Simulation summary

1. LuNbO4 [I41/amd]: HSE06 hybrid DFT static ε$_r$ 15.6; vs experiment: LuNbO4 (C2/c): static permittivity 17.4 (ceramic, microwave frequency (GHz))
2. NaBa$_7$Fe$_2$Ti$_3$Nb$_3$O$_{24}$ [R3m, no. 160]: PBEsol+U static ε$_r$ 110.8
3. KLaCu$_2$B$_2$S$_6$ [P1, no. 1]: HSE06 hybrid DFT static ε$_r$ 9.2
4. NaCl-type LiI: r2SCAN+D4 static ε$_r$ 17.0; vs experiment: static permittivity 16.85
5. Pb$_2$ZrTiO$_6$ [R3m, no. 160]: HSE06 hybrid DFT static ε$_r$ 134.1; vs experiment: PbZr0.5Ti0.5O3 (alloy, P4mm): static permittivity 641 (298 K, capacitance bridge)
6. Cs$_2$Ge$_4$O$_9$ [P6$_3$/m, no. 176]: r2SCANh static ε$_r$ 7.7
7. TiGeO4 [P2/c]: r2SCAN meta-GGA static ε$_r$ 32.0
8. InSb$_2$Se$_2$S$_2$Cl [C2/m, no. 12]: r2SCAN+rVV10 static ε$_r$ 48.2